r2SCAN predicts that Sr2Mn2AgAs3 in P3m1 has an enthalpy of formation of -0.90 eV atom⁻¹. Measurements on SiS2 (Ibam) find a formation enthalpy of -250 kJ/mol (298 K, thermochemical tables). HSE06+D3 predicts that silicon(IV) sulfide (SiS2) in P21/c has an enthalpy of formation of -0.75 eV atom⁻¹. r2SCAN predicts that NiZr2NbTe6 in P-1 has an enthalpy of formation of -0.80 eV atom⁻¹. r2SCAN predicts that LiRh2AsO6 in C2/m has an enthalpy of formation of -1.27 eV atom⁻¹. HSEsol predicts that Mg4CdSe5 in I-4 has an enthalpy of formation of -1.27 eV atom⁻¹. PBE gives Tm3InN in Pm-3m an enthalpy of formation of -1.01 eV atom⁻¹. r2SCAN predicts that ordered USe0.75S1.25 in Pm has an enthalpy of formation of -1.74 eV atom⁻¹. r2SCAN gives barium lithium fluoride (LiBaF3) in P63/mmc an enthalpy of formation of -3.77 eV atom⁻¹. Experimentally, Pd0.9In0.1 (alloy, Fm-3m) has a formation enthalpy of -22.61 kJ/mol, or -0.2343 eV/atom (320 K, liquid-tin solution calorimetry). PBE gives Pd9In in P4/mmm an enthalpy of formation of -0.18 eV atom⁻¹. r2SCAN predicts that Mo2MnB2 in P4/mbm has an enthalpy of formation of -0.50 eV atom⁻¹. r2SCAN gives CrMoO4 in P-421m an enthalpy of formation of -2.23 eV atom⁻¹. r2SCAN+rVV10 predicts that CdAl2Te4 in I-42m has an enthalpy of formation of -0.54 eV atom⁻¹. r2SCAN predicts that sodium germyl (NaGeH3) in Pnma has an enthalpy of formation of -0.08 eV atom⁻¹. r2SCAN+rVV10 gives ZnZr2N2Cl4 in R-3m an enthalpy of formation of -1.93 eV atom⁻¹. r2SCAN+rVV10 predicts that CsRbO in R-3m has an enthalpy of formation of -1.14 eV atom⁻¹. HSE06 gives La2YCl9 in P63 an enthalpy of formation of -2.53 eV atom⁻¹.